{"compound": "Ag2InGaSeTe3", "space_group": "P1", "method": "PBEsol", "volume [Å³/atom]": 29.9}
{"compound": "Cu4 Pd1 Sr1", "space_group": "P-6m2, hexagonal", "method": "HISS+SOC", "volume [Å³/atom]": 16.9}
{"compound": "Pd1 Sr1 Zn1", "space_group": "P-6m2, hexagonal", "method": "HSEsol", "volume [Å³/atom]": 23.6}
{"compound": "Ge1 Si1 W1 Zr1", "space_group": "Pmm2, orthorhombic", "method": "PBEsol", "volume [Å³/atom]": 16.6}
{"compound": "Ba1 Cd3 S4", "space_group": "P4/mmm, tetragonal", "system": "at 2 GPa", "method": "r2SCAN+SOC", "volume [Å³/atom]": 23.2}
{"compound": "FeSi-type RuSi", "method": "r²SCAN", "volume [Å³/atom]": 13.0}
{"compound": "YScInN3", "space_group": "P3m1", "system": "-1% biaxial strain in the (0001) plane", "method": "LDA", "volume [Å³/atom]": 12.2}
{"compound": "Co1 Mg1 Zr1", "space_group": "Cmcm, orthorhombic", "system": "at 6 GPa", "method": "EAM (force field)", "remark": "doubtful: it relaxed to a cell whose proportions differ from the given one's by over 8%", "volume [Å³/atom]": 17.0}
{"compound": "As1 B1 Si2", "space_group": "I-42d, tetragonal", "system": "at 3 GPa", "method": "PBEsol", "volume [Å³/atom]": 15.7}
{"compound": "O1 Pb2 S1 Sr6", "space_group": "Fm-3m, cubic", "method": "rSCAN", "volume [Å³/atom]": 31.8}
{"compound": "Bi1 Li1 O6 Sc2", "space_group": "R3, rhombohedral", "method": "PBEsol", "volume [Å³/atom]": 12.0}
{"compound": "YbOCl", "space_group": "R-3m", "method": "rVV10", "volume [Å³/atom]": 18.7}
{"compound": "Mg3Cd2HgS6", "space_group": "P3m1", "method": "PBEsol", "volume [Å³/atom]": 23.7}
{"compound": "Mg2Zn2S3Se", "space_group": "P3m1", "system": "+1% uniaxial strain along [11-20]", "method": "PET-OMat-S (machine-learned potential)", "volume [Å³/atom]": 22.6}
{"compound": "Pd2 Ti1 Zn1", "space_group": "I4/mmm, tetragonal", "method": "HSE06", "volume [Å³/atom]": 14.6}
{"compound": "Al5 Ta1", "space_group": "Cm, monoclinic", "method": "GAM", "volume [Å³/atom]": 15.7}
{"compound": "Ba3 La2 O9 Y2", "space_group": "R3, rhombohedral", "method": "r²SCAN", "volume [Å³/atom]": 18.5}
{"compound": "In3Ga2P4As", "space_group": "Imm2", "method": "r2SCAN-L", "volume [Å³/atom]": 24.0}
{"compound": "Rb2KIrO6", "space_group": "Fm-3m", "method": "LDA", "volume [Å³/atom]": 16.0}
{"compound": "rutile NbO2", "system": "at 2.5 GPa", "measured": "NbO2 (I41/a) at ambient pressure: volume = 11.72 Å³/atom (diffraction)", "method": "r²SCAN", "volume [Å³/atom]": 11.7}
{"compound": "Au1 Cd1", "space_group": "R-3m, rhombohedral", "measured": "Au1 Cd1 (Pm-3m): volume = 18.30 Å³/atom (diffraction)", "method": "PBEsol", "volume [Å³/atom]": 18.2}
{"compound": "Ga4PN3", "space_group": "R3m", "method": "PBEsol", "volume [Å³/atom]": 13.3}
{"compound": "S3 Se3 Sn2 Zr1", "space_group": "P3m1, trigonal", "system": "biaxially strained by +1% in the (0001) plane", "method": "r2SCAN+D3(BJ)-ATM", "volume [Å³/atom]": 25.1}
{"compound": "Al2 Cu2 S1 Se1 Te2", "space_group": "C2, monoclinic", "method": "PBEsol", "volume [Å³/atom]": 23.0}
{"compound": "Cd2 Mg1 Sn1", "space_group": "P4/mmm, tetragonal", "method": "PBEsol", "volume [Å³/atom]": 22.1}
{"compound": "As2 Ga4 In1 N3", "space_group": "R3m, rhombohedral", "method": "HSE12", "volume [Å³/atom]": 16.3}
{"compound": "As1 Ba1 Mg2 Sb1", "space_group": "P3m1, trigonal", "method": "PBEsol+D3", "volume [Å³/atom]": 28.3}
{"compound": "In2 Te1", "space_group": "Cmcm, orthorhombic", "system": "biaxially strained by +2% in the (100) plane", "method": "r2SCAN+SOC", "volume [Å³/atom]": 31.5}
{"compound": "Lu4 S5 Te1", "space_group": "Pm, monoclinic", "method": "vdW-DF2", "volume [Å³/atom]": 27.3}
{"compound": "O4 Sn1 Sr2", "space_group": "Cmce, orthorhombic", "system": "biaxially strained by -1% in the (100) plane", "method": "HSE06", "volume [Å³/atom]": 14.6}
{"compound": "Ca1 Pr2 S3", "space_group": "P-3m1, trigonal", "method": "r²SCAN", "volume [Å³/atom]": 24.4}
{"compound": "Y2In2AlN5", "space_group": "R-3m", "method": "r²SCAN", "volume [Å³/atom]": 12.5}